Calculated properties

formula & space group & system & method & formation energy per atom [eV per atom] & experiment \\
\hline
tetragonal Ba4Hf3S10 & I4/mmm & - & r2SCAN+rVV10 & -2.2 & - \\
orthorhombic Ba3P4 & Fdd2 & - & DFT-r2SCAN & -1.2 & - \\
monoclinic Au3S2SbSe2 & C2 & - & r2SCAN+rVV10 & 0.0 & - \\
orthorhombic C4FeTb2 & Ibam & - & DFT-r2SCAN & -0.4 & - \\
rhombohedral Al2As2CaO7 & R32 & - & DFT-r2SCAN & -2.5 & - \\
rhombohedral C2Ti2V & R-3m & no spin & DFT-r2SCAN & -0.7 & - \\
monoclinic B16P16PdSi31 & C2 & - & DFT-r2SCAN & -0.2 & - \\
BaWO3 & Pm-3m & - & r2SCAN+rVV10 & -2.7 & - \\
trigonal GaO3Si & P-31m & - & DFT-PBEsol & -2.4 & - \\
chalcopyrite As2MgSn & - & - & DFT-HSE06 & -0.4 & - \\
FeIn11Mo12O48 & Cmmm & - & r2SCAN+U & -2.0 & - \\
2H-tantalum disulphide & P63/mmc & - & r2SCAN+rVV10 & -1.2 & formation enthalpy -354 kJ/mol (powder, Kubaschewski's thermochemical tables) \\